| formula | space group | functional | result | observed |
|---|---|---|---|---|
| L12 Al3Ti | Pm-3m, No. 221 | PBEsol | polycrystalline transverse sound velocity 4.638 km/s; ΘD (elastic) 614.7 K | Al3Ti (I4/mmm): Debye temperature = 681 K (single crystal, 295 K, from elastic constants, ultrasonic velocities) |
| β-HGaO2 | - | PET-OMat-S (machine-learned potential) | mean atomic volume 8.3 Å3/atom | HGaO2 (Pnma): volume = 8.19 Å³/atom (diffraction) |